DFT results

| Compound | Space group | System | experimental value | Functional | Result |
|---|---|---|---|---|---|
| HfCu2Ca2S5 | C2/m, #12 | - | - | HSE06 hybrid DFT | calculated band gap Eg 1.79 eV |
| GaPdMg4 (100) surface | F-43m, #216 | - | - | r2SCAN meta-GGA | surface energy per unit area 0.98 J/m2 |
| CrSi2-type tantalum digermanide | - | compare: mixture | volume = 15.79 Å³/atom (diffraction) | DFT-LDA | V0 (LDA) 15.46 Å³/atom; LDA formation energy -0.319 eV per atom |
| Ir2MnHf | P4/mmm, #123 | neutral manganese vacancy (VMn) | - | r2SCAN meta-GGA | ΔM_tot per vacancy 4.65 μ_B |
| Cu2CdGeTe4 | I-42m | - | density = 6.05 g/cm³ (tetragonal) | HSE06 hybrid DFT | calculated Eg^dir 0.75 eV; D_calc 5.91 g/cm3; E_hull (compound itself excluded from the hull) -5 meV per atom |
| HgMg2Se3 | P-4m2, #115 | - | - | r2SCAN+rVV10 | bulk modulus K 51 GPa |
| ZnCu2GeTe2S2 | C2, #5 | - | - | the study of doping limits (r2SCAN+rVV10, against HSE06's band edges) | n-type doping limit below the conduction band minimum 0.72 eV; p-type doping limit above the VBM -0.11 eV; lower of the two doping limits, each measured into the gap from its band edge -0.11 eV |
| Na2CuO2 | Immm | (101) surface | - | r2SCAN meta-GGA | surface energy per unit area 0.67 J/m2 |
| Ga4HgP4Se | R3m, #160 | - | - | HSE06+D3 | net spin moment 0.00 Bohr magnetons per atom |
| magnesium ditantalate (MgTa2O6) | P4_2/mnm, #136 | - | - | r2SCAN meta-GGA | position of the hole polaron level relative to the valence band edge 1.83 eV; stabilisation energy of the self-trapped hole relative to the delocalised hole 0.43 eV |
| Hf2Rh5In | Pbam | - | - | r2SCAN meta-GGA | net spin moment 0.00 Bohr magnetons per atom |
| BaLaCuS3 | Cmcm | - | - | r2SCAN meta-GGA | shear modulus μ 15 GPa; E 42 GPa |